DFT results

Within r²SCAN+D3(BJ), Mo3ReS4Te4 (Pm) is found to have an atomic volume of 21.3 A^3/atom.

Within GGA-PBE, Ta3S2 (Aem2) (-3% biaxial strain in the (100) plane) is found to have an atomic volume of 17.7 A^3/atom. In the lab, unstrained Ta3S2 (Aem2) shows a volume of 18.05 Å³/atom (diffraction).

Within GGA-PBE, gallium(III) sulfide (Ga₂S₃) (R-3c, no. 167) (ε_biax = +1.2% in the (0001) plane) is found to have an atomic volume of 19.0 A^3/atom. In experiments on unstrained Ga2S3 (Cc), the volume is 21.34 Å³/atom (294 K, diffraction).

Within SevenNet-l3i5 (machine-learned potential), HgMn3S4 (P-3m1) (at 1.5 GPa) is found to have an atomic volume of 20.3 A^3/atom.

GdPt₂Si (Pnma, no. 62) was studied in PBE+U, where its atomic volume equals 18.1 A^3/atom.

Within GGA-PBE, HfO₆SnSr₂ (P4/mmm, no. 123) is found to have an atomic volume of 14.0 A^3/atom.

Within GGA-PBEsol, As₃Ga₂In (P3m1, no. 156) is found to have an atomic volume of 24.5 A^3/atom.

C₂HfZr (R-3m, no. 166) (-2.4% strain applied along the [1-100] axis) was studied in GGA-PBE, where its atomic volume equals 12.6 A^3/atom.